| formula | space group | theory | result | experimental value |
|---|---|---|---|---|
| MgZnO2 | P3m1 | DFT-HSE06 | computed direct band gap 3.53 eV; ρ_calc 4.26 g/cm3; signed distance to the hull of all other phases (positive above) 42 meV/atom | MgZnO2 (alloy, P63mc): band gap = 4.5 eV (film) |
| MgPdPtPb | Cmcm | DFT-PBEsol | K_0 111 GPa | - |